Simulation summary

## Ag3AuSe2 (space group R-3c)
MS-B86bl results
orientationally averaged effective hole mass (harmonic average): 0.325 m₀

## Cs3AuCl2 (space group I4/mmm)
rev-vdW-DF2 results
theoretical direct gap E_g,dir: 2.640 eV

## Sr4Cd3AgIn4 (space group Pm)
GGA-PBEsol results
incompressibility: 42 GPa

## Na2PtIBr5 (space group P1)
rVV10 results
remark: doubtful
orientationally averaged effective hole mass (harmonic average): 1.012 m₀

## K3La2YTe6 (space group C2/m)
DFT-LDA results
mean atomic volume: 35 Å³/atom

## MgCd2Zn2Se5 (space group Imm2)
GGA-PBEsol results
polycrystalline shear wave velocity: 1.939 km/s
Debye characteristic temperature from elastic data: 220.9 K

## Ba2ZnCdSn2 (space group C2/m)
MACE-MPA-0 (machine-learned potential) results
Hill-averaged shear modulus G_H: 19.55 GPa
Young's modulus E in the Hill approximation: 48.45 GPa
max. Γ phonon freq. (computed cell): 153.7 1/cm
isotropic Poisson ratio (VRH): 0.239
isotropic aggregate V_P: 3.169 km/s
polycrystalline shear wave velocity: 1.856 km/s

## Zr6AlGa2N3 (space group C2/m)
MACE-MPA-0 (machine-learned potential) results
remark: without LO-TO splitting
top zone-centre optical mode: 416 1/cm

## Ga4C3 (space group R-3m)
r²SCAN results
mean atomic volume: 12 Å³/atom

## GdFe2Si2 (space group I4/mmm), on the lattice of LaFe2Si2
PBEsol+SOC results
net magnetization: 1.4 μ_B/atom

## WGe2 (space group I4/mmm), -0.5% uniaxial deformation along [110]
HSE results
remark: without LO-TO splitting
top zone-centre optical mode: 283 1/cm

## LiHf2N3 (space group P-3m1)
TASK results
conduction-band effective mass: 0.62 m₀

## ZnAl2SnN4 (space group Pm)
r²SCAN results
lowest optical phonon frequency at Γ (imaginary shown as negative): 115.8 1/cm

## NbF4 (space group I4/mmm), ε = +2% along [100], all other strain components zero
r2SCAN+rVV10 results
theoretical band-gap energy: 0.0 eV

## Ta6MoW3 (space group Amm2)
SG4 results
density of states N(E) averaged over approximately E_F ± 0.2 eV: 0.829 states/eV per atom

## NaKCd2As2 (space group P4mm)
GGA-PBEsol results
elastic constant C44: 11.77 GPa
isotropic Poisson ratio (VRH): 0.282
isotropic aggregate V_P: 3.248 km/s
polycrystalline shear wave velocity: 1.789 km/s
Debye characteristic temperature from elastic data: 202.2 K

## tetragonal BaMoO4, -1.5% (001) biaxial strain
HSE results
theoretical band-gap energy: 5.6 eV
expt.: unstrained BaMoO4 (scheelite, I41/a): optical gap = 4.5 eV (powder, ball-milled 5 h at 500 rpm, crystallite size 24 nm, UV-Vis absorption)

## Ta2GaSi (space group R3m)
PET-OMAD-S (machine-learned potential) results
remark: doubtful: it relaxed to a cell whose proportions differ from the given one's by over 8%
mean atomic volume: 17 Å³/atom

## Na2AgAuSe2 (space group P-6m2), in the unit cell of Na2AgAuTe2
r²SCAN results
theoretical band-gap energy: 0.0 eV

## LaNbO4 (space group I41/a), -1.5% uniaxial deformation along [001]
HISS+SOC results
theoretical direct gap E_g,dir: 6.629 eV
expt.: unstrained LaNbO4 (monoclinic fergusonite, C2/c): band gap = 4.35 eV (powder, UV-vis diffuse reflectance)

## alpha-GeTe, pressurized to 2 GPa
HSE results
theoretical direct gap E_g,dir: 0.836 eV

## In2Al5As4Bi3 (space group R3m)
GGA-PBEsol results
lowest optical phonon frequency at Γ (imaginary shown as negative): 17.24 1/cm

## NbNi2 (space group Immm), +1.2% (001) biaxial strain
MS1 results
mean atomic volume: 13 Å³/atom

## C16 Zr2Ni (space group I4/mcm), +0.75% uniaxial deformation along [110]
PET-OMat-S (machine-learned potential) results
remark: without LO-TO splitting
top zone-centre optical mode: 205 1/cm